Sr6GeN2 [C2/m]
functional: r2SCAN+rVV10
V$_{zz}$ at the Ge nucleus: 6.82 ×10²¹ V/m²
(V$_{xx}$ − V$_{yy}$)/V$_{zz}$ at the Ge site: 0.83
Ge quadrupolar coupling constant C$_Q$ (absolute value): 32.3 MHz
highest NQR transition frequency for Ge: 5.07 MHz
V$_{zz}$ at the N nucleus: -1.28 ×10²¹ V/m²
(V$_{xx}$ − V$_{yy}$)/V$_{zz}$ at the N site: 0.36

SrCu$_2$O$_2$ [I4$_1$/amd], n-type conduction
functional: HSE06 with spin–orbit coupling
peak relaxation-time-normalized power factor at 300 K: 9.5 ×10¹⁰ W/(m K² s)
peak relaxation-time-normalized power factor at 600 K: 30 ×10¹⁰ W/(m K² s)
peak relaxation-time-normalized power factor at 900 K: 56 ×10¹⁰ W/(m K² s)

Sr$_6$PN$_2$ [R-3]
functional: r2SCAN+rVV10
net magnetization: 0.00 μB/atom

NaHgAs [Fddd]
functional: r2SCAN+rVV10
V$_{zz}$ at the Hg nucleus: -72.7 ×10²¹ V/m²
(V$_{xx}$ − V$_{yy}$)/V$_{zz}$ at the Hg site: 0.25

TiAuGa [P6$_3$/mmc]
functional: r2SCAN
Au quadrupolar coupling constant C$_Q$ (absolute value): 229 MHz
highest NQR transition frequency for Au: 114 MHz

Sc$_6$Co$_5$Rh [Cmmm]
functional: r2SCAN with spin–orbit coupling
magnetocrystalline anisotropy K: 0.0043 MJ/m³
magnetic anisotropy energy (MAE): 0.0010 meV per magnetic atom

V$_2$Ru$_3$Ir$_3$ [P-6m2]
functional: r2SCAN
(V$_{xx}$ − V$_{yy}$)/V$_{zz}$ at the Ru site: 0.20
V$_{zz}$ at the Ir nucleus: -4.21 ×10²¹ V/m²
(V$_{xx}$ − V$_{yy}$)/V$_{zz}$ at the Ir site: 0.20

Nb2VFe3 [P63/mmc]
functional: r2SCAN with spin–orbit coupling
magnetocrystalline anisotropy K: -0.037 MJ/m³
magnetic anisotropy energy (MAE): -0.0064 meV per magnetic atom

NbMnPt6 [P4/mmm]
functional: r2SCAN with spin–orbit coupling
magnetocrystalline anisotropy K: 0.64 MJ/m³
magnetic anisotropy energy (MAE): 0.49 meV per magnetic atom
anisotropy field: 3.4 T
magnetic hardness parameter: 1.88
upper bound on (BH)_max: 45 kJ/m³

LaCu$_2$O$_4$ [I4$_1$/a]
functional: r2SCAN
net magnetization: 0.00 μB/atom

cubic CdS(111)A/cubic GaAs(111)B, fit 3
functional: r2SCAN+rVV10
interfacial dipole: -0.85 eV

I41md NbAs(001) on F-43m BN(110)
functional: r2SCAN+rVV10
interfacial dipole: -1.14 eV

AgMnO2 [C2/m]
functional: r2SCAN
Néel temperature: 52 K
magnetic transition temperature from mean-field theory (MFT): 174 K
Θ$_{CW}$: -183 K

defect pyrochlore silver antimonate, using the r²SCAN-relaxed structure
functional: G0W0@r2SCAN, plus r2SCAN's shift by spin-orbit coupling
calculated min. direct gap: 2.61 eV
measured: optical gap = 2.3 eV (at room temperature, by spectroscopic ellipsometry, on a polished pressed pellet)

Ba$_6$Au$_2$N [P2$_1$/c], 197Au Mössbauer parameters
functional: r2SCAN
Au Mössbauer ΔE$_Q$: 1.67 mm/s
V$_{zz}$ at the Au nucleus: 14.8 ×10²¹ V/m²
(V$_{xx}$ − V$_{yy}$)/V$_{zz}$ at the Au site: 0.62

Ti$_5$Mn$_4$Ag [P4/mmm]
functional: r2SCAN with spin–orbit coupling
magnetocrystalline anisotropy K: -0.084 MJ/m³
magnetic anisotropy energy (MAE): -0.019 meV per magnetic atom

CaAg$_2$V$_4$O$_{12}$ [P4/nbm], n-type conduction
functional: r2SCAN with spin–orbit coupling
remark: The electrons are so heavy that they may hop rather than move in bands, which the calculation assumes
peak relaxation-time-normalized power factor at 300 K: 6.8 ×10¹⁰ W/(m K² s)
peak relaxation-time-normalized power factor at 600 K: 6.4 ×10¹⁰ W/(m K² s)
peak relaxation-time-normalized power factor at 900 K: 5.8 ×10¹⁰ W/(m K² s)

Cu$_2$HgO$_4$ [I4$_1$/a], fluorine substituting for oxygen
functional: r2SCAN with HSE06 band edges
remark: further charges may be stable
E$_c$ − ε(0/+1): 0.35 eV

Ba3Cu [Cmcm]
functional: r2SCAN+rVV10
electronic density of states at the Fermi level N(E$_F$): 0.57 per eV per atom

Ni$_{14}$IrZn [Amm2], 193Ir Mössbauer parameters
functional: r2SCAN
Ir Mössbauer ΔE$_Q$: 0.45 mm/s
V$_{zz}$ at the Ir nucleus: 2.52 ×10²¹ V/m²
(V$_{xx}$ − V$_{yy}$)/V$_{zz}$ at the Ir site: 1

SmOF [Pnma]
functional: r2SCAN
polaron effective mass m*$_p$ (electron): 3.0 m_0

C20H10N4O2 [P-1]
functional: r2SCAN+rVV10 shifted to the HSE06 gap
α at 589 nm (direct transitions only): 10 per μm

Ti2IrZn [Cmcm], 193Ir Mössbauer spectrum
functional: r2SCAN
Ir Mössbauer ΔE$_Q$: -1.06 mm/s
V$_{zz}$ at the Ir nucleus: -6.74 ×10²¹ V/m²
(V$_{xx}$ − V$_{yy}$)/V$_{zz}$ at the Ir site: 0.33

KNaTeO3·3H2O [P31c, #159]
functional: r2SCAN
K root mean square displacement (1D RMSD) at 298 K: 0.141 Å
Na root mean square displacement (1D RMSD) at 298 K: 0.127 Å
H root mean square displacement (1D RMSD) at 298 K: 0.174 Å
Te root mean square displacement (1D RMSD) at 298 K: 0.108 Å
O root mean square displacement (1D RMSD) at 298 K: 0.140 Å

Ba$_5$Si$_2$Sb [I4/mcm]
functional: r2SCAN
formation enthalpy: -0.74 eV atom⁻¹

SrMnSn [P4/nmm]
functional: r2SCAN with spin–orbit coupling
orbital moment per Mn atom (M ∥ c): 0.024 μ_B
orbital moment per Mn atom (M ∥ a): 0.017 μ_B

Cs$_6$TlTe$_4$ [P6$_3$mc]
functional: r2SCAN+rVV10
occupied Te 5s band centre relative to the VBM: -10.13 eV
number of electrons in occupied 5p states per Te atom: 5.1
occupied Te 5p band centre relative to the VBM: -1.52 eV

CsTl2MnBr5 [I4/mcm]
functional: r2SCAN with spin–orbit coupling
orbital moment per Mn atom (M ∥ c): 0.012 μ_B
orbital moment per Mn atom (M ∥ a): 0.016 μ_B

TbBi2O4I [P4/mmm]
functional: r2SCAN
hole–LO-phonon Fröhlich coupling α$_h$: 2.96
E$_{bind}$ of the hole polaron: 121 meV
hole polaron effective mass: 2.3 m_0

orthorhombic PbBr$_2$(100) grown on cubic CdSe(110)
functional: r2SCAN+rVV10 with HSE06 band edges
remark: this method missed its lab check
CBM of PbBr$_2$ relative to CdSe: 0.62 eV

Y$_2$MgCo$_2$ [Immm]
functional: r2SCAN
Néel temperature: 226 K
Θ$_{CW}$: 93 K
total magnon bandwidth W$_{mag}$: 525 meV
fastest spin-wave speed: 90 km/s
lowest magnon velocity: 36 km/s

Nb$_{12}$PtAl$_3$ [Pmmm]
functional: r2SCAN
V$_{zz}$ at the Pt nucleus: -1.82 ×10²¹ V/m²
(V$_{xx}$ − V$_{yy}$)/V$_{zz}$ at the Pt site: 0.80